Bi2CoFeO6 [P4mm]
functional: HSE06 hybrid DFT
cell volume per atom: 13 Å³/atom

Cu3SiO4 [P4/n]
functional: r²SCAN+U
cell volume per atom: 12 Å³/atom

SrScGe [I4/mmm], non-spin-polarized
functional: r2SCAN meta-GGA
cell volume per atom: 27 Å³/atom

Ba2Sn2Bi [Cmmm]
functional: r2SCAN meta-GGA
cell volume per atom: 37 Å³/atom

Cu3Mn3S8 [R-3m]
functional: r2SCAN meta-GGA
cell volume per atom: 17 Å³/atom

KIn4 [I4/mmm]
functional: r2SCAN meta-GGA
cell volume per atom: 30 Å³/atom

pseudobrookite magnesium dititanate
functional: r²SCAN+U
cell volume per atom: 11 Å³/atom
measured: volume 11.37 Å³/atom (diffraction)

Fe9Ti3O16 [P-1]
functional: r²SCAN+U
cell volume per atom: 11 Å³/atom

Ag2HgSnSe2S2 [C2]
functional: r²SCAN+rVV10
cell volume per atom: 26 Å³/atom

Hf4TiN5 [R-3m]
functional: r2SCAN meta-GGA
cell volume per atom: 11 Å³/atom

HfTi3O8 [P2/c]
functional: HSE06 hybrid DFT
cell volume per atom: 11 Å³/atom

Fe4Ni [I4/m]
functional: r2SCAN meta-GGA
cell volume per atom: 12 Å³/atom

Ca4N2BrF [R-3m]
functional: r2SCAN meta-GGA
cell volume per atom: 18 Å³/atom

scandium(III) fluoride (ScF3) [Pm-3m]
functional: r²SCAN+rVV10
cell volume per atom: 16 Å³/atom
measured: volume 16.15 Å³/atom (300 K, diffraction)

MgHg3S4 [P-43m]
functional: r²SCAN+rVV10
cell volume per atom: 25 Å³/atom

Nd2Cu2Hg [Cmmm]
functional: r2SCAN meta-GGA
cell volume per atom: 23 Å³/atom